compound & symmetry & case & theory & remark & volume [Å³ per atom] & experiment \\
\hline
scheelite LuNbO4 & I41/a & - & r²SCAN & - & 11.9 & - \\
Zr2Si5C4Ge3 & R3m & pressure: 1 GPa & PBEsol & - & 15.2 & - \\
Zr2CuAsP & P3m1 & - & HSE06 & doubtful: the run may have ended in a false, metastable or unconverged electronic or spin state & 17.1 & - \\
CrB-type niobium monoboride & - & ε_biax = +3% in the (010) plane & r²SCAN-L & - & 12.0 & unstrained NbB (Cmcm): volume = 11.39 Å³/atom (diffraction) \\